compound, space group, case, experimental value, method, valence band maximum below the vacuum level [eV]
cubic HfCdF₆, "Fm3̄m, cubic", "(001) slab, 4.2 Å thin film", -, r²SCAN+D3(BJ)-ATM, 9.5
trigonal lanthanum lutetium oxide, "P3m1, trigonal", "(112̄0) slab, 7.5 Å thin film", -, AM05, 3.9
tetragonal ReCs₃O₄, "I4̄2m, tetragonal", "(100) slab, 10.1 Å thin film", -, PBEsol, 2.9
tetragonal barium aluminum sulfide, "P4/nbm, tetragonal", "(100) slab, 15.3 Å thin film", -, r2SCAN, 6.5
fluorite ceric oxide, -, "(111) slab, 6.2 Å thin film", "CeO2 (Fm-3m): ionisation energy = 7.55 eV (film, (111) face, photoelectron spectroscopy)", r²SCAN+SOC, 6.5
trigonal Cu₂ThP₂, "P3̄m1, trigonal", "(112̄0) slab, 7.9 Å thin film", -, r2SCAN, 3.6
monoclinic CoTeI, "C2/m, monoclinic", "2D sheet, 1 layer thick", -, HSE06, 5.4
tetragonal GeSiC, "I4₁md, tetragonal", "(110) slab, 14.2 Å thin film", -, PBEsol, 5.2
ilmenite-type MgGeO3, R-3, "(10-11) surface, 8.2 Å film", -, TASK, 6.0
monoclinic Hg₂CdSe₃, "Cc, monoclinic", "(010) slab, 6.5 Å thin film", -, PBEsol, 5.3
rhombohedral ordered Cd₀.₇₅Zn₀.₂₅S, "R3m, rhombohedral", "(112̄0) slab, 10.1 Å thin film", -, HISS, 6.9
RhAsP, P21, "(100) surface, 16.2 Å film", -, HSE06, 5.4
Cd2HgSeTe2, Cm, "(010) surface, 6.8 Å film", -, LDA, 5.4
BaCuPS4, I-4, "(100) surface, 6.8 Å film", -, AM05, 5.1
orthorhombic K₂CsBr₃, "Immm, orthorhombic", "(010) slab, 10.3 Å thin film", -, HISS, 7.0
ZrS2, P21/m, "(100) surface, 9.6 Å film", "ZrS2 (P-3m1): ionisation energy = 6.9 eV (single crystal, (001) face, photoemission threshold)", EV93, 5.7